Simulation summary

Within r2SCAN+rVV10, monoclinic MnBiO3 in C2/c is found to have an atomic volume of 12.0 A^3/atom.
Within r2SCAN+rVV10, tetragonal AlNiMn2 in P4/mmm is found to have an atomic volume of 12.8 A^3/atom.
Within r2SCAN+rVV10, tetragonal KF·2H2O in P4mm is found to have an atomic volume of 9.7 A^3/atom.
Within r2SCAN meta-GGA, triclinic GdNaCl4 in P-1 is found to have an atomic volume of 25.7 A^3/atom.
Within r2SCAN meta-GGA, Sr2CaIr3 in P63/mmc is found to have an atomic volume of 21.6 A^3/atom.
Within r2SCAN meta-GGA, tetragonal RhNaAs in I4/mmm is found to have an atomic volume of 18.7 A^3/atom.
Within r2SCAN+U, monoclinic VMnF4 in P2_1/c is found to have an atomic volume of 12.9 A^3/atom.
Within r2SCAN+U+rVV10, monoclinic GaMnSrBaO5 in Cm is found to have an atomic volume of 14.0 A^3/atom.
As measured, ScAs (Fm-3m) has a volume of 20.39 Å³/atom (diffraction). CsCl-type ScAs in Pm-3m was studied in r2SCAN meta-GGA, where its atomic volume equals 19.3 A^3/atom.
monoclinic CdPb2O2Cl2 in C2/m was studied in r2SCAN+rVV10, where its atomic volume equals 21.4 A^3/atom.
Within DFT (PBEsol), tetragonal Mn4ZrAs2 in P4_2/mnm is found to have an atomic volume of 13.2 A^3/atom.
Experiment gives Ca2TiSiO6 (Fm-3m) a volume of 10.17 Å³/atom (diffraction). Within HSE06 hybrid DFT, Ca2TiSiO6 in I4/m is found to have an atomic volume of 10.1 A^3/atom.
monoclinic VCu2NaSe4 in Cc was studied in r2SCAN+rVV10, where its atomic volume equals 23.6 A^3/atom.
Within r2SCAN meta-GGA, hexagonal ZrMgS2 in P6_3/mmc is found to have an atomic volume of 17.6 A^3/atom.
In the lab, PtBa (P63/mmc) shows a volume of 30.01 Å³/atom (293 K, diffraction). hexagonal PtBa in P6_3/mmc was studied in r2SCAN meta-GGA, where its atomic volume equals 30.5 A^3/atom.
Within r2SCAN+rVV10, monoclinic ReBaO3Cl3 in Cm is found to have an atomic volume of 21.7 A^3/atom.
hexagonal OsNiMo2P2 in P-62m was studied in r2SCAN meta-GGA, where its atomic volume equals 13.0 A^3/atom.
In the lab, K2ZrB2O6 (R-3m) shows a volume of 12.83 Å³/atom (diffraction). rhombohedral K2ZrB2O6 in R-3m was studied in r2SCAN meta-GGA, where its atomic volume equals 12.8 A^3/atom.
cubic InCuPdZr in F-43m was studied in r2SCAN meta-GGA, where its atomic volume equals 17.1 A^3/atom.
In experiments on InAuCa (Pnma), the volume is 23.72 Å³/atom (diffraction). Within r2SCAN meta-GGA, hexagonal InAuCa in P-62m is found to have an atomic volume of 23.8 A^3/atom.
Within r2SCAN meta-GGA, Sr2ZnO2Cl2 in I4/mmm is found to have an atomic volume of 18.0 A^3/atom.
Within r2SCAN+rVV10, NaSnCl3 in Imm2 is found to have an atomic volume of 28.2 A^3/atom.
Experimentally, CoS (P63/mmc) has a volume of 12.66 Å³/atom (diffraction). tetragonal CoS in P4/nmm was studied in r2SCAN+rVV10, where its atomic volume equals 15.7 A^3/atom.
Within r2SCAN+U, rhombohedral AlCoF6 in R-3 (NSP calculation) is found to have an atomic volume of 10.3 A^3/atom.
hexagonal AsTeCl in P6_3mc was studied in HSE06+D3, where its atomic volume equals 25.3 A^3/atom.
Within r2SCAN+U, rhombohedral Fe2Mn3O4F4 in R3m is found to have an atomic volume of 12.7 A^3/atom.
Within r2SCAN meta-GGA, tetragonal Mo5Sb4 in I4/m is found to have an atomic volume of 19.8 A^3/atom.
Within vdW-DF-cx, trigonal MgB2F8 in P-3m1 is found to have an atomic volume of 10.9 A^3/atom.
Ba12Cr10O25(BO3)2 in P-6m2 was studied in r2SCAN+U, where its atomic volume equals 14.6 A^3/atom.
trigonal TiSBr in P3m1 was studied in r2SCAN+rVV10, where its atomic volume equals 22.0 A^3/atom.
hexagonal LaHS in P6_3/mmc was studied in HSEsol, where its atomic volume equals 17.4 A^3/atom.
Within DFT (PBE), hexagonal ZnPtTa in P6_3/mmc is found to have an atomic volume of 15.6 A^3/atom.